First-principles data

orthorhombic Cd<sub>3</sub>Mg<sub>2</sub>Te<sub>5</sub> (Imm2) by GGA-PBEsol (remark: without LO-TO splitting) => top zone-centre optical mode 261 cm^-1
tetragonal cadmium germanium nitride (I-4m2) by PET-OMat-S (machine-learned potential) (remark: without LO-TO splitting) => top zone-centre optical mode 912 cm^-1
orthorhombic Ta<sub>2</sub>WSi<sub>6</sub> (C222) by GGA-PBEsol (remark: without LO-TO splitting) => top zone-centre optical mode 429 cm^-1
Ba2Au3 (R-3m) by HSE (remark: without LO-TO splitting) => top zone-centre optical mode 106 cm^-1
MnPd2In (Fm-3m) by HSE (remark: without LO-TO splitting) => top zone-centre optical mode 181 cm^-1
Zn4SnSe5 (I4/mmm), on the lattice of Cd4SnSe5 by GGA-PBEsol (remark: without LO-TO splitting) => top zone-centre optical mode 166 cm^-1
orthorhombic CaAuLi (Imm2), at 3 GPa by GGA-PBEsol (remark: without LO-TO splitting) => top zone-centre optical mode 397 cm^-1
orthorhombic ZnLuNO (Pmma) by SevenNet-l3i5 (machine-learned potential) (remark: without LO-TO splitting) => top zone-centre optical mode 510 cm^-1
rhombohedral Al<sub>5</sub>P<sub>3</sub>Sb<sub>2</sub> (R3m) by GGA-PBEsol (remark: without LO-TO splitting) => top zone-centre optical mode 445 cm^-1
tetragonal Cs<sub>2</sub>SrF<sub>4</sub> (I4/mmm), at 2 GPa by HSE (remark: without LO-TO splitting) => top zone-centre optical mode 391 cm^-1
monoclinic KSnFI<sub>2</sub> (P2<sub>1</sub>/m), (001) in-plane biaxial strain of +1.5% by r2SCAN+D3(BJ) (remark: without LO-TO splitting) => top zone-centre optical mode 412 cm^-1
tetragonal NbPd<sub>2</sub>Al (P4/mmm) by HISS (remark: without LO-TO splitting) => top zone-centre optical mode 308 cm^-1
orthorhombic BaNi<sub>3</sub>O<sub>4</sub> (Cmmm) by r²SCAN (remark: doubtful: the run may have ended in a false, metastable or unconverged electronic or spin state; without LO-TO splitting) => top zone-centre optical mode 1284 cm^-1
tetragonal Pd<sub>2</sub>Cu<sub>2</sub>InSn (I4mm), (110) in-plane biaxial strain of +1.6% by GGA-PBEsol (remark: without LO-TO splitting) => top zone-centre optical mode 207 cm^-1
cubic NbRhCo<sub>4</sub> (F-43m) by r²SCAN (remark: without LO-TO splitting) => top zone-centre optical mode 347 cm^-1
tetragonal MgScNO (P4/mmm) by GGA-PBEsol (remark: without LO-TO splitting) => top zone-centre optical mode 541 cm^-1
trigonal SrZnAsH (P3m1) by GGA-PBEsol (remark: without LO-TO splitting) => top zone-centre optical mode 1188 cm^-1
tetragonal Ti<sub>2</sub>Li (I4/mmm) by HSE (remark: without LO-TO splitting) => top zone-centre optical mode 314 cm^-1
WPdNi2Ge2 (P4mm) by GGA-PBEsol (remark: without LO-TO splitting) => top zone-centre optical mode 290 cm^-1
rock-salt indium monoarsenide, (001) in-plane biaxial strain of -1% by HSE (remark: without LO-TO splitting) => top zone-centre optical mode 127 cm^-1; vs measured: unstrained InAs (F-43m): highest zone-centre phonon 215 cm⁻¹ (polycrystal, far-infrared reflectivity)
tetragonal Ti<sub>2</sub>VBi (P4/mmm) by HSE (remark: without LO-TO splitting) => top zone-centre optical mode 276 cm^-1
CsBrCl2 (R-3m) by PET-MAD-S 1.6 (machine-learned potential) (remark: without LO-TO splitting) => top zone-centre optical mode 262 cm^-1
monoclinic SbS<sub>2</sub> (C2/m) by rVV10 (remark: without LO-TO splitting) => top zone-centre optical mode 443 cm^-1
tetragonal Al<sub>2</sub>BAs<sub>3</sub> (I-4m2) by PET-OMAD-S (machine-learned potential) (remark: without LO-TO splitting) => top zone-centre optical mode 580 cm^-1